Computed values

DFT-r2SCAN predicts that ordered Zn0.5Cd0.5S0.5Se0.5 (Pm) (-2% uniaxial strain parallel to [010]) has a hole mass (harmonic mean over directions) of 0.320 m_e, an energy relative to the unstrained cell of 2.143 meV/atom and a uniaxial stress, positive in tension of -1.351 GPa. PBE+D3 gives Ga5AlN6 (R3) (+1.6% uniaxial strain along [0001]) a hole mass (harmonic mean over directions) of 0.459 m_e. DFT-PBEsol predicts that LaYSc2O6 (P4/mmm) (remark: doubtful) has a hole mass (harmonic mean over directions) of 0.701 m_e. DFT-PBE predicts that LiAgNb2O6 (R3) (biaxial ε∥ = +3.6%, (0001) plane) (remark: doubtful) has a hole mass (harmonic mean over directions) of 2.673 m_e. r2SCAN+D3(BJ) gives Sn2HfS6 (P-3m1) (-2% biaxial strain in the (0001) plane) a hole mass (harmonic mean over directions) of 0.397 m_e, an energy relative to the unstrained cell of 10.43 meV/atom and a mean in-plane stress, positive in tension of -3.715 GPa. DFT-r2SCAN predicts that YAgTi2O6 (I-42m) has a hole mass (harmonic mean over directions) of 1.853 m_e. DFT-PBEsol gives ordered Mg0.5Cd0.5SnO3 (R3) (+2% biaxial (0001) strain at constant perpendicular cell length) a hole mass (harmonic mean over directions) of 2.291 m_e, an energy relative to the unstrained cell of 11.16 meV/atom and a mean in-plane stress, positive in tension of 7.459 GPa. DFT-r2SCAN gives Na2Mg2CS (P4mm) a hole mass (harmonic mean over directions) of 1.025 m_e. DFT-PBE gives RbAgAu6S4 (Cm) a hole mass (harmonic mean over directions) of 2.112 m_e. DFT-PBE predicts that ordered Ga0.5Al0.5Sb (Pmn21) has a hole mass (harmonic mean over directions) of 0.076 m_e, a shear modulus (Hill average) of 29.24 GPa, a Young's modulus (Hill average) of 72.72 GPa, a Poisson's ratio (Hill average) of 0.243 and a Vickers hardness (empirical estimate) of 4.416 GPa. In experiments on Ga0.5Al0.5Sb (alloy, F-43m), the Knoop hardness is 3.29 GPa (polycrystal). DFT-PBEsol predicts that zircon-type LuVO4 (I41/amd) has a hole mass (harmonic mean over directions) of 5.755 m_e. DFT-PBEsol predicts that ThZr2O6 (C2/m) (remark: doubtful) has a hole mass (harmonic mean over directions) of 1.212 m_e. DFT-r2SCAN gives CdZnSn2O6 (R3) a hole mass (harmonic mean over directions) of 2.645 m_e. DFT-PBE predicts that LaLuO3 (P-3m1) has a hole mass (harmonic mean over directions) of 3.746 m_e. DFT-r2SCAN predicts that CuGaCl4 (P2/m) (remark: doubtful) has a hole mass (harmonic mean over directions) of 5.392 m_e. SCAN gives CrNbO4 (Cmcm) (remark: not the ground state; doubtful) a hole mass (harmonic mean over directions) of 2.426 m_e. PW91 gives cubic CsPbBr3 (Pm-3m) (+1.6% uniaxial strain along [111]) a hole mass (harmonic mean over directions) of 0.174 m_e, an energy relative to the unstrained cell of 0.395 meV/atom and a uniaxial stress, positive in tension of 0.188 GPa. As measured, unstrained CsPbBr3 (Pnma) has a hole mass of 0.26 m_e (angle-resolved photoelectron spectroscopy). r2SCAN+D4 predicts that AgCu2Br3 (I-4m2) has a hole mass (harmonic mean over directions) of 0.616 m_e. DFT-PBE predicts that SnSi5 (Imm2) has a hole mass (harmonic mean over directions) of 0.186 m_e. DFT-PBEsol gives Ga2Se3 (P6122) (at 6 GPa) a hole mass (harmonic mean over directions) of 0.507 m_e. PBE+D3 predicts that AlB3N4 (Imm2) (remark: doubtful) has a hole mass (harmonic mean over directions) of 1.181 m_e. DFT-PBE predicts that M'-type YTaO4 (at 7.5 GPa) has a hole mass (harmonic mean over directions) of 1.880 m_e. r2SCAN+rVV10 predicts that SnSi2O6 (C2) (using the TiSi2O6 cell parameters) has a hole mass (harmonic mean over directions) of 2.802 m_e. DFT-PBEsol gives Y3Au3Sb4 (I-43d) a hole mass (harmonic mean over directions) of 0.955 m_e.